DFT (PBEsol) gives rhombohedral Nb$_{2}$TaZr$_{2}$N$_{5}$ (R3m) a volume per atom of 11.0 Å3/atom.

rev-vdW-DF2 gives monoclinic ordered SnPbS$_{0.5}$Se$_{1.5}$ (Pm) (pressure: 2 GPa) a volume per atom of 26.1 Å3/atom.

DFT (PBE) predicts that Sr3As4 (Fdd2) has a volume per atom of 29.6 Å3/atom. In experiments on it, the volume is 28.30 Å³/atom (diffraction).

rev-vdW-DF2 gives ReVS4 (P-6m2, hexagonal) (at 2 GPa) a volume per atom of 16.2 Å3/atom.

Stillinger-Weber (force field) predicts that cubic ZnS (+0.5% biaxial strain parallel to (111)) has a volume per atom of 19.8 Å3/atom. In the lab, unstrained ZnS (F-43m) shows a volume of 19.78 Å³/atom (diffraction).

MACE-MPA-0 (machine-learned potential) gives Zr3Mo3GaSn (R3) (+0.75% uniaxial strain along [1-100]) a volume per atom of 18.5 Å3/atom.

PBE+D3(BJ) predicts that tetragonal SrLi$_{4}$Se$_{2}$Br$_{2}$ (P4/mmm) has a volume per atom of 24.6 Å3/atom.

MACE-MPA-0 (machine-learned potential) predicts that cubic Co$_{3}$O$_{4}$ (Fd$\bar{3}$m) (pressure: 8 GPa) has a volume per atom of 9.6 Å3/atom. Measurements on Co3O4 (Fd-3m) at ambient pressure find a volume of 9.37 Å³/atom (diffraction).

DFT (PBE) gives cubic Pd$_{3}$Co$_{2}$GeSb (Fd$\bar{3}$m) a volume per atom of 16.0 Å3/atom.

PET-OMAD-S (machine-learned potential) predicts that monoclinic ordered Sn$_{0.5}$Ge$_{0.5}$Si$_{2}$N$_{4}$ (Pm) has a volume per atom of 11.6 Å3/atom.

SevenNet-l3i5 (machine-learned potential) predicts that tetragonal ordered Hf$_{0.5}$Zr$_{0.5}$O$_{2}$ (I4$_{1}$/a) (+1% axial strain in the [001] direction) has a volume per atom of 11.6 Å3/atom.

MACE-MPA-0 (machine-learned potential) predicts that tetragonal NbTiSr$_{2}$O$_{6}$ (P4/mmm) (+1.5% biaxial strain parallel to (001)) has a volume per atom of 13.2 Å3/atom.

DFT (r2SCAN) gives CaPd2Ge2 (I4/mmm) a volume per atom of 18.8 Å3/atom.

PET-MAD-S 1.6 (machine-learned potential) predicts that NaAgO (I4/mmm) (-1% uniaxial strain along [001]) has a volume per atom of 16.8 Å3/atom. Experimentally, unstrained NaAgO (I4/mmm) has a volume of 17.43 Å³/atom (diffraction).

DFT (PBE) predicts that orthorhombic CrScSi$_{3}$ (Cmmm) has a volume per atom of 16.1 Å3/atom.

DFT (PBE) gives monoclinic Ni$_{2}$PdPtSi$_{4}$ (Pm) (-1% biaxial strain parallel to (001)) a volume per atom of 13.7 Å3/atom.